Task: estimate the HSEsol result for Pb2Cr (No. 180).
Answer: magnetic moment 1.54 μ_B/atom

Q: What does DFT-PBEsol give for hexagonal Li3P (+2% biaxial (11-20) strain at constant perpendicular cell length)?
A: The reciprocal of the direction-averaged inverse hole effective mass is 0.585 m₀, the energy difference ΔE with respect to the unstrained lattice is 3.243 meV per atom and the avg. in-plane stress (+ = tension) is 1.943 GPa.

Task: estimate the DFT-PBEsol result for gamma-TiCu (P4/nmm) (at 3 GPa).
Answer: cell volume per atom 13.6 Å³ per atom
In the lab, TiCu (P4/nmm) at ambient pressure shows a volume of 14.22 Å³/atom (diffraction).

Q: What does DFT-r2SCAN give for vacancy-ordered double perovskite Cs2TeI6 (remark: without LO-TO splitting)?
A: The ω_max(Γ) is 157 cm-1.

Q: What does DFT-PBE give for TiWN (P3m1)?
A: The enthalpy of formation is -0.92 eV per atom.

Task: estimate the PET-OMAD-S (machine-learned potential) result for InGaN2 (R3m) (+0.5% uniaxial strain along [0001]).
Answer: energy difference ΔE with respect to the unstrained lattice 0.283 meV per atom and axial stress under uniaxial loading (tensile positive) 1.330 GPa

Q: What does DFT-PBEsol give for B1 NbC (+1.5% strain applied along the [001] axis)?
A: The cell volume per atom is 11.1 Å³ per atom.
As measured, unstrained NbC (Fm-3m) has a volume of 11.16 Å³/atom (diffraction).

Q: What does MACE-MPA-0 (machine-learned potential) give for NbZrN (No. 156)?
A: The cell volume per atom is 14.8 Å³ per atom.

Task: estimate the DFT (LDA) result for AgCd (Pm-3m) (+2.4% uniaxial strain along [111], other dimensions held).
Answer: in-plane ρ_0 × λ (⊥ c) 8.871 10⁻¹⁶ Ω m², ρλ along the c-axis 8.588 10⁻¹⁶ Ω m², energy difference ΔE with respect to the unstrained lattice 5.823 meV per atom and axial stress under uniaxial loading (tensile positive) 4.240 GPa

Task: estimate the DFT-PBEsol result for cubic perovskite MgKH3 (-1.5% strain applied along the [111] axis).
Answer: speed of sound (longitudinal, polycrystalline) 6.915 km/s, polycrystalline shear wave velocity 4.422 km/s and Debye temperature derived from elastic moduli 625.7 K

Task: estimate the DFT-PBE result for ordered Sc0.5In0.5N (No. 115).
Answer: elastic stiffness constant C13 110.9 GPa, elastic stiffness constant C33 158.5 GPa, elastic stiffness constant C44 61.56 GPa, isotropic Poisson ratio (VRH) 0.345, speed of sound (longitudinal, polycrystalline) 6.116 km/s and polycrystalline shear wave velocity 2.976 km/s

Q: What does DFT-PBEsol give for In2AgNi (No. 225) (remark: without LO-TO splitting)?
A: The ω_max(Γ) is 142 cm-1.